AlSc3N4 (Cmmm, #65), uniaxial [001] strain of +1%
functional: LDA
remark: without LO-TO splitting
highest phonon wavenumber at q = 0 (without LO–TO splitting): 704 1/cm

HfSiO4 (hafnium orthosilicate) (Cmmm, #65), uniaxial [001] strain of +1.5%
functional: PET-OMat-S (machine-learned potential)
remark: without LO-TO splitting
highest phonon wavenumber at q = 0 (without LO–TO splitting): 829 1/cm
lab value: unstrained HfSiO4 (I41/amd): highest zone-centre phonon 1018 cm⁻¹ (Raman spectroscopy)

Re2Hf (P63/mmc, #194), +0.75% biaxial strain parallel to (0001)
functional: PBEsol
remark: without LO-TO splitting
highest phonon wavenumber at q = 0 (without LO–TO splitting): 248 1/cm

Zn2Ta (Fd-3m, #227), at the lattice parameters of MgZn2
functional: r2SCAN
remark: without LO-TO splitting
highest phonon wavenumber at q = 0 (without LO–TO splitting): 286 1/cm